DFT results

Formula, Space group, System, Functional, Remark, Result, observed
LuAl3O6, R3, -, DFT (PBE), -, volume per atom 9.8 Å^3/atom, -
HfZr2MoN4, C2/m, -, PET-OMat-S (machine-learned potential), -, B0 254 GPa, -
Ga5Al3N8, Cm, Cm order with 58% unlike pairs, DFT (LDA), doubtful: it includes the strain energy of another functional's geometry, heat of formation -1.07 eV atom⁻¹, -
NbNCl, Pmn21, -, SevenNet-0 (machine-learned potential), -, heat of formation -1.04 eV atom⁻¹, -
rutile HfO2, P42/mnm, "+3% strain along the [110] axis, no transverse cell relaxation", DFT (PBEsol), -, ⟨dNN⟩ 2.085 angstrom; shortest Hf–neighbor distance in the first coordination shell 2.075 angstrom; longest Hf bond length in the first coordination shell 2.138 angstrom, -
GaAs, R-3m, -, DFT (PBE), -, mass density 4.928 g/cm^3; ⟨dNN⟩ 2.494 angstrom; lattice constant a 4.086 angstrom; unit-cell parameter c 20.23 angstrom; minimum nearest-neighbour distance for Ga 2.509 angstrom, "GaAs (zincblende, F-43m): density 5.316 g/cm³ (300 K)"
CsCl-type MgAu, -, -, PW91, -, C44 48.55 GPa, -
Y2ScAlO6, Fm-3m, -, PET-OMat-S (machine-learned potential), -, volume per atom 11.5 Å^3/atom, -
Ga2PSb, P-4m2, +2.4% biaxial strain in the (001) plane, DFT (PBE), -, total energy per atom referenced to zero strain 7.995 meV/atom; mean in-plane stress σ∥ (positive = tensile) 2.154 GPa, -
MgMnS2, C2/m, sheared by +0.75% between the [001] and [010] axes, DFT (PBE), -, hole conductivity effective mass (directional harmonic mean) 0.893 m_0; largest on-site spin moment 4.181 μ_B; total energy per atom referenced to zero strain 10.77 meV/atom; τ 0.183 GPa, -
ZrNb3O8, P2/m, -, SevenNet-0 (machine-learned potential), without LO-TO splitting, maximum zone-center phonon frequency (no LO-TO splitting) 573 1/cm, -
Sr2ZrTiO6, I4/m, "(001) biaxial strain, ε = -0.75%", DFT (PBE), -, out-of-plane strain normal to (001) 0.495 %, -
TaNbP2, Imm2, -0.5% uniaxial strain along [010], DFT (PBE), -, calculated band gap Eg 0.00 eV, -
α-Ti, P63/mmc, +0.8% biaxial strain in the (0001) plane, WC, -, calculated band gap Eg 0.00 eV, "unstrained Ti (P63/mmc): band gap 0 eV (a metal, no gap)"
Cd5Zn3S7Se, R3m, -, Stillinger-Weber (force field), -, "C44 34.25 GPa; isotropic Poisson ratio (VRH) 0.271; polycrystalline longitudinal elastic wave velocity vl 5.110 km s⁻¹; speed of sound (shear waves, polycrystal) 2.866 km s⁻¹; Debye temperature ΘD from the average sound velocity 333.1 K", -
ZrTi3Si4, Cmc21, -3% biaxial strain in the (100) plane, DFT (r2SCAN), -, lattice constant a 7.511 angstrom; lattice parameter b 9.862 angstrom; unit-cell parameter c 6.455 angstrom; mass density 4.823 g/cm^3; ⟨dNN⟩ 2.469 angstrom; shortest Zr–neighbor distance in the first coordination shell 2.588 angstrom, -
In3GaS6, R3, "(0001) biaxial strain, ε = +1.5%", revTPSS, -, electron effective mass m* 0.07 m_0, -
low quartz (SiO2), -, "(0001) biaxial strain, ε = -1%", HSE06@PBE, -, calculated minimum vertical band gap 8.012 eV, "unstrained SiO2 (P42/mnm): optical gap 8.75 eV (single crystal, 290 K, optical absorption threshold)"
GeSc2S2Te2, I-4m2, -, DFT (PBE), -, mass density 4.606 g/cm^3; ⟨dNN⟩ 2.701 angstrom; lattice constant a 5.749 angstrom; unit-cell parameter c 10.51 angstrom; mean distance d_avg of the 6 nearest atoms from the Sc site 2.819 angstrom, -
SiGe5N8, Pm, +3% biaxial strain in the (001) plane, HSE06@PBE, -, calculated minimum vertical band gap 3.625 eV, -
TiV2W3N6, Imm2, -3% uniaxial strain parallel to [001], DFT (r2SCAN), -, lattice constant a 5.543 angstrom; lattice parameter b 8.560 angstrom; unit-cell parameter c 4.749 angstrom; mass density 11.57 g/cm^3; ⟨dNN⟩ 2.102 angstrom; shortest W–neighbor distance in the first coordination shell 2.117 angstrom, -
CrPC, R-3m, -, DFT (r2SCAN), -, average DOS within approximately ±0.2 eV of the Fermi level 0.470 states/eV per atom, -
elpasolite Rb2KFeF6, -, -, DFT (PBEsol), -, mass density 3.636 g/cm^3; ⟨dNN⟩ 2.234 angstrom; lattice constant a 8.853 angstrom; mean distance d_avg of the 6 nearest atoms from the Fe site 1.938 angstrom, "a = 8.869 Å (single crystal, 293 K, single-crystal X-ray diffraction)"
Cs2PbZnBr6, Pmm2, -, BLYP+D3, -, volume per atom 38.4 Å^3/atom, -